α-dimanganese silicate; vdW-DF2; G_iso 31.1 GPa; isotropic Young's modulus 85.1 GPa; isotropic Poisson's ratio 0.370; stiffness matrix element C11 139 GPa; stiffness matrix element C12 79.7 GPa; stiffness matrix element C13 66.7 GPa; vs experiment: shear modulus 54.6 GPa (olivine, single crystal, 298 K, Hill average of single-crystal constants, resonance), Poisson's ratio 0.314 (olivine, single crystal, 298 K, Hill average of single-crystal constants, resonance)
cubic diamond (carbon), on the r2SCAN structure; G0W0@r²SCAN; calculated lowest direct bandgap 7.60 eV; vs experiment: smallest direct gap 7.02 eV (diamond, single crystal, 295 K, reflectance)
cubanite (CuFe2S3) (space group Pnma); HSEsol; K_0 70 GPa; vs experiment: bulk modulus 55.3 GPa (cubanite, single crystal, isothermal, pressure derivative assumed 4, static compression)
zvyagintsevite (PbPd₃); DFT-LDA; average volume per atom 16.0 A^3/atom; vs experiment: volume 16.16 Å³/atom (diffraction)